DFT results

| compound | space group | theory | remark | calculated energy gap [eV] | measured |
|---|---|---|---|---|---|
| Al4SiAs2S | I-42m, #121 | HSE06+D3 | - | 1.81 | - |
| Sr2InTaO6 | I4/m | r²SCANh | - | 5.81 | Sr2InTaO6 (P21/c): band gap = 3.84 eV (powder, diffuse reflectance) |
| chalcopyrite LiGaTe2 | I-42d | r²SCAN+rVV10 | - | 2.02 | band gap = 2.31 eV (chalcopyrite) |
| platinum diselenide | P-3m1, #164 | HSE06 | - | 0.85 | PtSe2 (1T, P-3m1): band gap = 0.62 eV (film, bilayer, scanning tunneling spectroscopy) |
| thulium(III) sulfide | P-1, #2 | HSE06 | 4f levels left out | 3.03 | Tm2S3 (cubic): band gap = 2.43 eV |
| RbFeF4 | I-42m | r²SCAN+U | - | 4.51 | - |
| Rb2PtI4Cl2 | I4/mmm, #139 | HSE06 | - | 1.09 | - |
| SrGeTeO6 | P312, #149 | PBE | - | 2.99 | - |
| MgHfN2 (magnesium hafnium nitride) | I41/amd, #141 | HSE06 | - | 1.80 | - |
| Cs2Li2HfTe4 (cesium lithium hafnium telluride) | C222, #21 | HSE06 | - | 2.49 | - |
| intermetallic Zr2Mn2TlAl | Cmcm, #63 | r2SCAN | - | 0.00 | - |
| BaCu2As4 | I4/mmm | HSE06 | - | 0.00 | - |
| NiAs-type manganese selenide | - | r²SCANh | - | 2.13 | MnSe (NaCl type, Fm-3m): band gap = 2.5 eV |
| KNbF6 | Fm-3m | HSE06 | - | 7.75 | - |
| lithium chromate | Pmn21, #31 | HSE06 | - | 4.51 | - |
| Mn3FeSnSb3 (manganese iron tin antimonide) | C2/c, #15 | r2SCAN | - | 0.00 | - |
| SiCO4 | I-4, #82 | an optimally tuned hybrid | - | 11.37 | - |
| Ba(BF4)2 | C2/m | r2SCAN | - | 9.16 | - |
| ThNH | F-43m, #216 | r²SCANh | - | 3.39 | - |
| Mg2ZnP2 | P-3m1 | HSE06 | - | 1.57 | - |
| RbInGe2Te6 | P1 | HSE06 | - | 1.63 | - |
| CuSe2Cl | I212121 | HSE06 | - | 1.34 | CuSe2Cl (P21/c): band gap = 1.45 eV |
| Mn2PN3 | Cmc21 | r2SCAN | - | 1.98 | - |
| CsKAgSb | Ama2 | HSE06 with spin-orbit coupling | - | 1.79 | - |
| Rb2TiSiO5 | C2/m, #12 | r2SCAN | - | 4.08 | - |
| B4O5F2 | Pnma, #62 | r2SCAN | - | 9.39 | - |
| CuSbCl | P-3m1 | r²SCAN+rVV10 | - | 0.87 | - |
| BaScO2F | P4/mmm, #123 | HSE06 | - | 4.84 | - |
| CoMnF6 | R-3 | HSE06 | - | 2.65 | - |
| CuGaI4 (copper gallium iodide) | I-4, #82 | HSE06 | - | 2.97 | - |
| Li13Co6FeO20 (lithium cobalt iron oxide) | Cm, #8 | r²SCAN+U | - | 1.12 | - |
| Fe2OsO6 (iron osmium oxide) | P-31m, #162 | r2SCAN | - | 0.00 | - |